According to hybrid DFT (HSE06), InScB₂As₄ (space group I4̄2m, #121) (remark: doubtful) has a hole mass (harmonic mean over directions) of 0.617 m_e.
At the BEEF-vdW level, GaB₃N₄ (space group P4̄3m, #215) shows a volume of 7.3 Å³ per atom.
According to DFT (PBEsol), ordered In₀.₅Al₀.₅P₀.₅As₀.₅ (space group Pmm2, #25) (+1.5% uniaxial strain parallel to [001]) (remark: without LO-TO splitting) has a highest zone-center phonon frequency of 406 cm⁻¹.
According to DFT (PBEsol), CdGeAsSb (space group Cc, #9) ((100) biaxial strain, ε∥ = +2%, ε⊥ = 0) has a lowest optical phonon at the zone centre (negative if imaginary) of 39.91 cm⁻¹.
At the r2SCAN+D3(BJ) level, SiSSe (space group C2/m) (-1.5% biaxial strain in the (001) plane) shows a computed band gap of 2.50 eV.
At the PET-OMAD-S+D3(BJ) (machine-learned potential) level, BeHg₂Zn₂Se₅ (space group I4̄m2, #119) (+1.2% uniaxial strain parallel to [100]) shows an energy relative to the unstrained cell of 0.628 meV/atom and a uniaxial stress, positive in tension of 0.749 GPa.
At the DFT (r2SCAN) level, MgSn₄Se₅ (space group R3̄m, #166) (remark: without LO-TO splitting) shows a highest zone-center phonon frequency of 232 cm⁻¹.
At the DFT (LDA) level, ordered Si₀.₂₅Ge₀.₇₅ (space group Imm2, #44) shows a highest zone-centre vibration of the computed cell of 399.0 cm⁻¹.
At the hybrid DFT (HSE06) level, IrCoSi₂ (space group Pmn2₁, #31) (remark: doubtful: it includes the strain energy of another functional's geometry) shows a formation energy of -0.58 eV per atom.
According to DFT (r2SCAN), B₃P₂Sb (space group P3m1, #156) ((0001) biaxial strain, ε = +0.75%) has an energy relative to the unstrained cell of 1.646 meV/atom and a mean in-plane stress, positive in tension of 2.637 GPa.
According to DFT (r2SCAN), MgPt₆Sn (space group P4/mmm, #123) (at the lattice parameters of MgPt₆Al) has a mean distance to the nearest neighbour of 2.736 Å and a mean distance from the Sn site to its 12 nearest neighbours of 2.788 Å.
According to rVV10, Ta₂WZrSe₈ (space group P3m1, #156) has a density of states within about 0.4 eV of the Fermi level of 0.486 states/eV per atom, a shear modulus (Hill average) of 20.36 GPa, a Young's modulus (Hill average) of 53.10 GPa, an elastic constant C11 of 134.7 GPa, an elastic constant C12 of 48.78 GPa and an elastic constant C13 of 11.82 GPa.
At the r2SCAN+rVV10 level, SrPb₃S₄ (space group R3̄m, #166) shows a computed band gap of 1.16 eV.
According to DFT (r2SCAN), MgCdZn3O5 (space group Imm2) has a volume of 12.6 Å³ per atom.
Experimentally, CoPt (P4/mmm) has a volume of 13.34 Å³/atom (diffraction). According to hybrid DFT (HSE06), L10 CoPt (space group P4/mmm) (remark: doubtful: the cell isn't fully relaxed) has a volume of 14.2 Å³ per atom.
At the DFT (r2SCAN) level, Sc₂CoRu₂Ir (space group C2/m, #12) shows a mean distance from Ru to its 6 nearest neighbours of 2.551 Å and a mean distance from Co to its 6 nearest neighbours of 2.511 Å.